DFT results

Compound, Space group, System, Method, Result, expt.
orthorhombic WMoN2, "Pmm2, No. 25", -, WC, electronic density of states near the Fermi level (within about 0.2 eV) 0.503 states/eV per atom; Fermi velocity averaged over the Fermi surface 5.693 10⁵ m/s, -
tetragonal CaSnO2, "P4mm, No. 99", -, HSE06@PBE, calculated minimum direct band gap 2.432 eV, -
hexagonal TaPbS2, "P63/mmc, No. 194", -, GGA-PBEsol, enthalpy of formation -0.96 eV/atom, -
CaGa4O7, C2/c, -2% uniaxial strain along [001], HSE06@PBE, calculated E_gap 4.10 eV, -
rhombohedral SnSb2O6, "R3, No. 146", -, PBE+D3(BJ), calculated E_gap 1.31 eV, -
trigonal PbCd2SSe2, "P-3m1, No. 164", "(0001) biaxial strain, ε = +2.4%", GLLB-SC, calculated minimum direct band gap 1.321 eV, -
delta3-MoN, -, -, GGA-PBE, average volume per atom 10.1 Å3/atom, volume 10.01 Å³/atom (diffraction)
monoclinic Al4P2AsSb, "Cm, No. 8", uniaxial [010] strain of +1.5%, GGA-PBE, harmonic mean of the directional hole effective masses 0.257 mₑ; strain energy 1.653 meV atom⁻¹; uniaxial tensile stress (negative in compression) 1.507 GPa, -